Compound & Symmetry & Case & lab value & Functional & Remark & Result \\
\hline
GeSiCSn & Pmm2 & - & - & r2SCAN+rVV10 & - & density of states within about 0.2 eV of the Fermi level 0.269 states/eV per atom \\
4H-SnS2 & P63mc & - & band gap 2.22 eV (4-layer polytype, optical absorption) & HSEsol & - & calculated band gap 1.83 eV \\
SnMgN2 & R3m & - & - & PBE+D3 & - & energy of formation -0.31 eV/atom \\
B4Ge & R-3m & - & - & rVV10 & - & calculated band gap 0.00 eV \\
MgGeN2 & P3m1 & +0.5% (0001) biaxial strain & - & PBEsol & - & volume 12.1 Å³/atom \\
TaWGeSi3 & P4mm & - & - & PBEsol & - & volume 14.3 Å³/atom \\
CdCl2 & R-3m & - & - & PBE+D3(BJ) & without LO-TO splitting & top optical phonon 224 cm-1 \\
ordered In0.5Al0.25Ga0.25Sb0.75As0.25 & Cm & - & - & r2SCAN+D3(BJ)-ATM & - & mean electron mass 0.04 m_e \\
macedonite (TiPbO3) & - & +1.5% (100) biaxial strain & unstrained TiPbO3 (tetragonal perovskite, P4mm): highest zone-centre phonon 626.8 cm⁻¹ (ceramic, 300 K, unpolarised Raman) & PBEsol+U & without LO-TO splitting & top optical phonon 572 cm-1 \\
CaAs2O6 & P-31m & - & - & r2SCAN & doubtful & hole mass (harmonic mean over directions) 3.325 m_e \\
GeSi2O6 & C222 & -0.75% strain applied along the [001] axis & - & PBEsol & - & volume 14.6 Å³/atom \\
V3HgLi2O8 & P-1 & - & - & PBE+U & - & volume 11.8 Å³/atom \\
AuTeI & P21/c & - & volume 32.36 Å³/atom (diffraction) & PBE+D3(BJ) & - & volume 31.7 Å³/atom \\
TaRe2 & I4/mmm & - & - & PBE & - & volume 15.9 Å³/atom \\
ordered CdS0.5Te0.5 & R3m & at 0.5 gigapascals & - & optB88-vdW & - & volume 30.3 Å³/atom \\
MnTe & P63/mmc & - & volume 25.20 Å³/atom (diffraction) & PBEsol & - & volume 21.5 Å³/atom \\